Co4CuAg3 (P-6m2)
functional: LDA
net magnetization: 0.81 Bohr magnetons per atom

VNbCN (11-20) surface (P3m1), t_film = 5.8 Å
functional: PBE
computed band gap Eg: 0.00 eV

α-FeSi2, neutral boron interstitial, vs. pure elements, 24 atoms/cell
functional: PBEsol
remark: doubtful: it includes the strain energy of another functional's geometry
energy of formation: 2.49 eV

α-SnO (P4/nmm), sheet, 1 layer
functional: PBE+D3
electron affinity (EA): 2.38 eV
experimental value: SnO (P4/nmm): electron affinity 3.8 eV (printed film about 4 nm thick, UPS)

CuBS2 (I-42d)
functional: revTPSS
remark: doubtful: it includes the strain energy of another functional's geometry
formation energy: -0.28 eV/atom

CaS (R-3m), neutral S vacancy, under +1.2% of biaxial strain in the (111) plane, 32-atom cell
functional: PBE
mean radial displacement of the defect's first coordination shell (positive outward): -0.002 Å
largest displacement of a host atom: 0.007 Å

CsAu3S2 (P-3m1)
functional: PBE
ρ_calc: 6.514 g/cc
mean NN distance: 2.620 Å
a-axis lattice constant: 6.431 Å
c: 5.608 Å
experimental value: a = 6.192, c = 5.08 Å (diffraction)

CaZnF4 (Cmmm), Ag substituting for Ca, 1 in 4
functional: LDA
remark: doubtful: it includes the strain energy of another functional's geometry
substitution energy: 9.22 eV